When bismuth ruthenium iron oxide (Bi2RuFeO6) (Cm, #8) is calculated with revTPSS (remark: doubtful: it includes the strain energy of another functional's geometry), the ΔE_f is -1.0 eV/atom.

We ran SCAN on tantalum ruthenium nitride (Ta2RuN3) (P-6, #174) (remark: doubtful: it includes the strain energy of another functional's geometry) and found that its ΔE_f is -0.5 eV/atom.

When Sc3LuN (Pm-3m) is calculated with PET-OMat-S (machine-learned potential) (remark: without LO-TO splitting), the ω_max(Γ) is 282 cm⁻¹.

We ran PET-OMat-S (machine-learned potential) on La3Ni2 (R-3) and found that its lowest q = 0 optical phonon frequency ν_opt (minus sign if imaginary) is 37.82 cm⁻¹.

When Zr2SiC3 (Cm, #8) is calculated with PW91, the theoretical E_g is 0.0 eV.

When Co (Fm-3m, #225) (AFM, alternating (111) planes) is calculated with DFT-PBEsol, the mean density of states in a window of roughly ±0.4 eV centred on E_F is 2.127 states/eV per atom and the highest spin magnetic moment among all atomic sites is 0.002 μB. Experimentally, Co (cubic close-packed (fcc), nanocrystalline, Fm-3m) has an ordered moment of 1.8 μB (film, 21.6 nm, for Co, 300 K, SQUID magnetometry).

When hexagonal Li3P (P63/mmc) (+1% biaxial strain in the (11-20) plane) is calculated with MACE-MPA-0+D3(BJ) (machine-learned potential) (remark: without LO-TO splitting), the ω_max(Γ) is 492 cm⁻¹.

We ran SevenNet-l3i5 (machine-learned potential) on Tl4Ga4S3Se5 (P3m1, #156) (remark: doubtful: it includes the strain energy of another functional's geometry) and found that its ΔE_f is -0.3 eV/atom.

When VReS2Te2 (P-6m2, #187) (+3% isotropic strain within the (0001) plane) is calculated with DFT (r2SCAN), the mean density of states in a window of roughly ±0.2 eV centred on E_F is 0.695 states/eV per atom.

When Si2CGe (R3m) is calculated with DFT-PBEsol, the length of lattice vector a is 3.507 Å, the lattice parameter c is 17.68 Å, the mass density is 3.726 g cm⁻³ and the mean nearest-neighbor separation is 2.040 Å.

We ran TPSS on molybdenum tungsten nitride (Mo3W5N8) (C2/m, #12) ([001] axis strained uniaxially by +2.4%) and found that its theoretical E_g is 0.0 eV.

We ran EAM (force field) on intermetallic Fe2Mo (P6_3/mmc, #194) and found that its mean atomic volume is 13 Å³ per atom.